Simulation summary

Formula  Symmetry  System  Method  Result  measured
monoclinic ordered CdSe0.25Te0.75  #8  -2.4% biaxial strain parallel to (100)  PW91  calculated smallest direct gap 0.412 eV  -
layered hexagonal AlN  -  -  DFT (PBEsol)  cell volume per atom 9.8 Å^3/atom  AlN (P63mc): volume 10.43 Å³/atom (diffraction)